At the HSE06 level, the (100) surface of AuNbHf in P4/nmm (5.1 Å film) shows a computed band gap of 0.00 eV.
According to vdW-DF3-opt2, ScAsO4 (scandium arsenate) in P2_1/c has a computed band gap of 1.65 eV.
According to HISS, the (100) surface of MnFe2Ni in I4/mmm (5.2 Å film) has a computed band gap of 0.00 eV.
At the PBEsol level, the (010) surface of MoTiHf2N2 in Amm2 (11.2 Å film) shows a computed band gap of 0.00 eV.
According to HSE06, the (0001) surface of NiCo in R-3m (8.0 Å film) has a computed band gap of 0.00 eV.
According to rMS-RPBEl, Pd2CaPAs in I4mm has a computed band gap of 0.00 eV.
According to HSE06+D3(BJ), AuGaTe2 in Ibam has a computed band gap of 0.43 eV.
In the lab, In2S3 (beta, tetragonal, I41/amd) shows a band gap of 2.0 eV (single crystal, optical absorption). According to HSE06, In2S3 (indium sulfide) in Imm2 has a computed band gap of 1.89 eV.
At the r²SCAN level, Zn2AuBaSi in I4mm shows a computed band gap of 0.00 eV.
According to r²SCAN, Cd2MgS2Se in Cm has a computed band gap of 1.56 eV.
At the LDA level, a sheet of Hf3Te2 in I4/mmm (3 layers) shows a computed band gap of 0.00 eV.
At the HSEsol level, the (11-20) surface of InCdSbS in R3m (8.8 Å film) shows a computed band gap of 1.76 eV.